Calculated properties

- Ba₂TiRuO₆ (space group P4/mmm, no. 123): GGA-PBE (remark: doubtful: it includes the strain energy of another functional's geometry) E_form -2.4 eV/atom
- TiMoGe (space group P-62m): PET-OMat-S (machine-learned potential) lowest zone-center optical phonon frequency (negative if imaginary) 110.8 cm^-1
- CaMgCl₄ (space group P4/mmm, no. 123): GGA-PBEsol mean atomic volume 22 Å³/atom
- ordered Sc₀.₂₅Ga₀.₅Al₀.₂₅N (space group P3m1, no. 156), +3.6% (0001) biaxial strain, out-of-plane dimension fixed: GGA-PBE average electron effective mass 0.20 m₀
- ordered In₀.₆Ga₀.₄As₀.₂Sb₀.₈ (space group R3m, no. 160), under biaxial strain of -0.8% in the (0001) plane: GGA-PBEsol theoretical energy gap 0.0 eV
- TaMoSe₃Te (space group P3m1, no. 156): PBE+D3(BJ) mean atomic volume 22 Å³/atom
- MgAgAs-type ErNiSb, -2.25% (001) biaxial strain, out-of-plane dimension fixed: r2SCAN meta-GGA (remark: doubtful) D(E) averaged from about 0.2 eV below to about 0.2 eV above EF 1.694 states/eV per atom
- Ge3P4 (space group P63/m): GGA-PBE (remark: doubtful: it includes the strain energy of another functional's geometry) E_form 0.2 eV/atom
- Fe₃Ni₅Pt₈ (space group Amm2, no. 38): PET-OMat-S (machine-learned potential) bulk modulus 195 GPa
- LiZnPS4 (space group I-4), at 0.5 GPa: GGA-PBE isotropic shear modulus μ (Hill approximation) 15.68 GPa, Young's modulus E in the Hill approximation 40.40 GPa, elastic stiffness c11 49.36 GPa, elastic stiffness c12 16.14 GPa, elastic stiffness c13 27.91 GPa
- Na₂AuP (space group Cmcm, no. 63), uniaxial strain ε = +0.5% along [001]: GGA-PBE d_max from P to its first coordination shell 2.407 Å, mean strain normal to the load axis -0.117 %
- hexagonal boron nitride, under biaxial strain of -2% in the (0001) plane: GW (G0W0@PBE) theoretical direct gap Eg,dir 5.323 eV; vs measured: BN (hexagonal (h-BN), P63/mmc): smallest direct gap 6.45 eV (film, doped, 300 K, photocurrent excitation spectroscopy)